HSE06+BSE gives SbGaO3 (space group Pnma, No. 62) (on the lattice of SbInO3) a median optical transition energy of 5.993 eV. As measured, InAs (F-43m) at ambient pressure has a volume of 27.79 Å³/atom (diffraction). MS1 predicts that NaCl-type indium arsenide (at 4 GPa) has a mean atomic volume of 21.8 Å³ per atom. Experiment gives Al2SiO5 (Pnnm) a transverse speed of sound of 5.65 km/s (Voigt average of Brillouin elastic constants of Vaughan and Weidner). Experiment gives Al2SiO5 (sillimanite, Pnma) a Debye temperature of 772 K (from elastic constants). DFT (PBEsol) gives Al2SiO5 (space group Cmcm) a S-wave velocity of the polycrystalline material of 5.812 km/s and a Debye temperature derived from elastic moduli of 915.8 K. DFT (PBEsol) gives LuHfNO2 (space group Imma, No. 74) (at 2.5 GPa) a harmonic average of the effective mass of holes over crystal directions of 0.342 m_e. DFT-LDA predicts that SrLaF5 (space group P4/mmm, No. 123) (remark: doubtful: it includes the strain energy of another functional's geometry) has a ΔHf of -4.22 eV/atom. r2SCAN meta-GGA predicts that Ba2AuCuBi2 (space group P-6m2, No. 187) (at 6 GPa) has a mean atomic volume of 28.6 Å³ per atom. r2SCAN meta-GGA predicts that Mg3MnO4 (space group Pmmm, No. 47) has a mean atomic volume of 9.7 Å³ per atom. DFT (PBEsol) gives Fe6Pt5Ni (space group Immm, No. 71) (+2% biaxial strain in the (100) plane, other dimensions held) a density of states within about 0.4 eV of the Fermi energy of 0.785 states/eV per atom, a spin polarization near the Fermi level of -35.31 %, a largest on-site spin moment of 2.923 μ_B, an energy difference ΔE with respect to the unstrained lattice of 15.17 meV per atom and an avg. in-plane stress (+ = tension) of 8.853 GPa.